We ran vdW-DF3-opt2 on CsKMgSe<sub>2</sub> [I-4m2] and found that its atomic volume is 34 Å3/atom.
When InLa<sub>3</sub>Mg<sub>2</sub> [Cmmm] is calculated with SG4, the atomic volume is 30 Å3/atom.
When Cu3Zr2TiN6 [C2/m] is calculated with HSE06 hybrid DFT, the atomic volume is 11 Å3/atom.
When CoGe<sub>2</sub>IrLu [I-4m2] (+1.5% biaxial strain in the (001) plane) is calculated with HSE06 hybrid DFT, the atomic volume is 17 Å3/atom.
When Cr3Si [Fm-3m] (-0.8% uniaxial strain along [001]) is calculated with SevenNet-0 (machine-learned potential), the atomic volume is 11 Å3/atom. As measured, unstrained Cr3Si (Pm-3n) has a volume of 11.81 Å³/atom (diffraction).
When CdMg<sub>2</sub>O<sub>4</sub>Zn [P-4m2] is calculated with DFT (PBEsol), the atomic volume is 13 Å3/atom.
When HfS2 [Pbca] is calculated with r2SCAN meta-GGA, the atomic volume is 20 Å3/atom.
We ran PET-OMat-S (machine-learned potential) on Ge<sub>2</sub>NbO<sub>8</sub>Sc [I-4m2] and found that its atomic volume is 12 Å3/atom.
When Al<sub>3</sub>CuTi<sub>2</sub> [R-3m] is calculated with DFT (PBEsol), the atomic volume is 15 Å3/atom.
When Ge<sub>2</sub>Si [Cm] is calculated with PET-OMat-S (machine-learned potential), the atomic volume is 23 Å3/atom.
When CsN<sub>4</sub>RbV<sub>2</sub> [F-43m] is calculated with vdW-DF3-opt2, the atomic volume is 18 Å3/atom.
When AsCuO<sub>4</sub>Pb [P-1] is calculated with r2SCAN+rVV10, the atomic volume is 15 Å3/atom.